Calculations on AuPtCa$_2$ (Amm2, No. 38) (+2.4% [100] uniaxial strain) with r2SCAN+SOC yield an average volume per atom of 24.0 Å³/atom.
Calculations on Ca2Ti2SnO8 (C2/m) (+1.5% uniaxial strain along [001]) with rigid-ion Morse (force field) yield an average volume per atom of 13.2 Å³/atom.
With r²SCAN, we obtain for SnPb2TeO4Br2 (Amm2) (+2.4% biaxial strain in the (100) plane) an average volume per atom of 21.1 Å³/atom.
Calculations on Cr$_2$C (Fddd, No. 70) ((001) plane strained biaxially by -3%) with r²SCAN yield an average volume per atom of 8.5 Å³/atom.
Calculations on Zn$_2$Pb$_3$SeTe$_4$ (R3m, No. 160) with PET-OMat-S (machine-learned potential) yield an average volume per atom of 31.4 Å³/atom.
With LDA, we obtain for C$_{48}$H$_{20}$I$_4$ (P-1, No. 2) an average volume per atom of 11.2 Å³/atom.
With MS0, we obtain for Co$_2$Ta (Fd-3m, No. 227) ((001) plane strained biaxially by +1.5%) (remark: doubtful) an average volume per atom of 12.8 Å³/atom. As measured, unstrained Co2Ta (Fd-3m) has a volume of 12.59 Å³/atom (diffraction).
Calculations on SnY$_4$PTe$_2$ (Imma, No. 74) with PBEsol yield an average volume per atom of 26.9 Å³/atom.